First-principles data

InNbO4 [P2/c]; DFT (r2SCAN); dω_max/dP: 4.8 cm-1/GPa; Gruneisen parameter of the highest phonon mode: 1.09; minimum mode Grüneisen parameter γ_min (ω ≥ 50 cm-1): -1.7; B_0: 181 GPa; vs experimental value: bulk modulus = 179 GPa (powder, synchrotron X-ray diffraction under pressure)
Ba2BiS5Sb [No. 36]; HSE06 + SOC; Seebeck coefficient S of the undoped material at 300 K: -6 μV/K; Seebeck coefficient S of the undoped material at 600 K: 22 μV/K; Seebeck coefficient S of the undoped material at 900 K: 31 μV/K
BaLa2Se4 [No. 122], 300 K; r2SCAN+rVV10; frequency ω at which the normalized cumulative κ_L reaches 50%: 45 cm^-1; frequency ω at which the normalized cumulative κ_L reaches 90%: 124 cm^-1
dolomite-type B2O6SnSr, 300 K; DFT (r2SCAN); lattice thermal conductivity along the a axis: 8.8 W/m-K; κ_lat (b axis): 8.8 W/m-K; lattice thermal conductivity along the c axis: 5.2 W/m-K
CoGeTeO6 [P-31c]; r2SCAN+U; mean vibrational wavenumber of the Co sublattice: 178 cm^-1; mean vibrational wavenumber of the Ge sublattice: 284 cm^-1; mean vibrational wavenumber of the Te sublattice: 262 cm^-1; mean vibrational wavenumber of the O sublattice: 500 cm^-1
AgZnF6 [P-31c]; DFT (r2SCAN); average self-force constant of Ag: 533 N/m; average self-force constant of Zn: 185 N/m; average self-force constant of F: 108 N/m
Ca5FO12V3 [No. 2]; DFT (r2SCAN); ε_inf: 3.38; vibrational part of the static dielectric constant: 7.82; refractive index: 1.84; optical anisotropy Δn: 0.024; sub-bandgap reflectance: 0.087; clamped-ion polarisability: 29.8 Å³ per formula unit
B4S7Sr [No. 31]; DFT (r2SCAN); distance to the convex hull: 15 meV/atom; cohesive energy of the solid: 4.77 eV/atom; crystallographic density D_x: 3.04 g/cm³
brookite (O2Ti); DFT (r2SCAN); electron Fröhlich coupling constant: 2.37; polaron binding energy for electrons: 230 meV; conduction-band polaron mass: 3.0 m_0; hole Fröhlich coupling constant: 2.16; stabilisation energy of the hole polaron: 209 meV; effective mass of the hole polaron: 2.4 m_0
AlRhRuTi [No. 216], conduction-band electrons; r2SCAN + SOC (remark: The undoped crystal's own electrons and holes change the coefficient by 10 μV/K or more up to 10¹⁹ per cm³ at 300 K, up to 10²⁰ at 600 K and up to 10²¹ at 900 K, and the second set's often at heavier doping and lower temperature too. Those values hang on the gap, and on giving electrons and holes the same relaxation time. HSE06 gives these bands a gap of 0.45 eV); thermopower S with 1e+18 carriers/cm³ at 900 K: -1 μV/K; thermopower S with 1e+19 carriers/cm³ at 900 K: -8 μV/K; thermopower S with 1e+20 carriers/cm³ at 900 K: -74 μV/K; thermopower S with 1e+21 carriers/cm³ at 900 K: -136 μV/K
In2GeTe4 [I-42m], electrons; r2SCAN + SOC (remark: The undoped crystal's own electrons and holes change the coefficient by 10 μV/K or more up to 10¹⁹ per cm³ at 300 K, up to 10²⁰ at 600 K and up to 10²⁰ at 900 K, and the second set's often at heavier doping and lower temperature too. Those values hang on the gap, and on giving electrons and holes the same relaxation time. r2SCAN usually makes a gap too narrow. HSE06 gives these bands a gap of 0.29 eV); peak thermoelectric power factor per relaxation time at 300 K: 6.1 ×10¹⁰ W/(m K² s); peak thermoelectric power factor per relaxation time at 600 K: 19 ×10¹⁰ W/(m K² s); peak thermoelectric power factor per relaxation time at 900 K: 32 ×10¹⁰ W/(m K² s)
AsPRh [No. 14], 600 K; DFT (r2SCAN); frequency ω at which the normalized cumulative κ_L reaches 50%: 91 cm^-1; frequency ω at which the normalized cumulative κ_L reaches 90%: 161 cm^-1